DFT (LDA) gives HfNiSi2 in Pmn21 a density of states within about 0.2 eV of the Fermi level of 0.294 states/eV per atom. DFT (r2SCAN) gives alpha-GeTe (external pressure of 4.5 GPa) a lowest optical phonon at the zone centre (negative if imaginary) of 87.43 cm⁻¹. DFT (PBE) gives Ba1 Bi1 Pd2 Sb1 in Pmm2 (+2.4% (001) biaxial strain, out-of-plane dimension fixed) a mean distance to the nearest neighbour of 2.967 Å, a shortest distance from Pd to its first shell of neighbours of 2.763 Å and a longest distance from Pd to its first shell of neighbours of 2.870 Å. PBE+D3(BJ) gives W2MoReSe8 in P3m1 (at 6 GPa) a volume of 18.0 Å³ per atom. revPBE+SOC predicts that a sheet of SbP (+1.5% biaxial strain in its plane) (remark: doubtful) has an electron affinity of 3.87 eV. In experiments on unstrained Ga1 Mn3 N1 (Pm-3m), the volume is 11.85 Å³/atom (diffraction). MACE-MPA-0 (machine-learned potential) predicts that Ga1 Mn3 N1 in P4/mmm (biaxial ε_∥ = -1.5%, (001) plane) (remark: not the ground state) has a volume of 10.8 Å³ per atom. DFT (LDA) predicts that N2 Nb1 Ta1 in I4₁/amd has a density of states within about 0.2 eV of the Fermi level of 0.424 states/eV per atom. DFT (PBE) gives Ga1 Mn3 P1 in Pm-3m (remark: not the ground state) a volume of 16.9 Å³ per atom. MACE-MPA-0 (machine-learned potential) predicts that Mo1 O12 Y6 in R-3 has a bulk modulus of 136 GPa. SCAN gives La1 O6 Rb1 Sr1 Te1 in F-43m (remark: doubtful) a hole mass (harmonic mean over directions) of 1.998 m_e. PET-MAD-S 1.6 (machine-learned potential) gives As1 In2 P1 in P2₁/m a formation energy of -0.26 eV per atom. Measurements on SiC (F-43m) find a volume of 10.35 Å³/atom (diffraction). DFT (PBE) predicts that 3C-SiC has a volume of 10.5 Å³ per atom. PBE+D3 predicts that As1 In4 P1 Sb2 in Pm has a formation energy of -0.17 eV per atom. PBE0+D3(BJ) predicts that Hf1 Pt1 S4 in P2/m has a computed band gap of 1.99 eV. PET-OMat-S (machine-learned potential) gives Li2FeO3 in C2/m (+2% biaxial strain in the (001) plane) an energy relative to the unstrained cell of 5.814 meV/atom and a mean in-plane stress, positive in tension of 5.005 GPa. Stillinger-Weber (force field) gives Cd1 Hg1 S3 Zn1 in P3m1 (shear strain of +6.75% between the [1-100] and [11-20] directions) an energy relative to the unstrained cell of 12.10 meV/atom and a shear stress of 2.432 GPa.